Fe2SiO4 spinel by PET-OMat-S (machine-learned potential) → atomic volume 10.3 Å³ per atom [experiment: volume = 9.98 Å³/atom (296 K, diffraction)]
Fe7Co (P2/m) by PBE → atomic volume 11.5 Å³ per atom
CoCu3 (Pmmm) by PBE → atomic volume 11.7 Å³ per atom
Ni3AsO4F3 (R3) by PBE+U → atomic volume 15.0 Å³ per atom
Ni2Co3Al5 (P-6m2) by PBE → atomic volume 13.3 Å³ per atom
Zn3InAlO6 (R3m), 10 GPa by PBEsol → atomic volume 11.2 Å³ per atom
Ga2PAs (P3m1) by PBEsol → atomic volume 21.4 Å³ per atom
Y2O3 (P42/mcm) by PBEsol → atomic volume 15.6 Å³ per atom [experiment: Y2O3 (Ia-3): volume = 14.90 Å³/atom (295 K, diffraction)]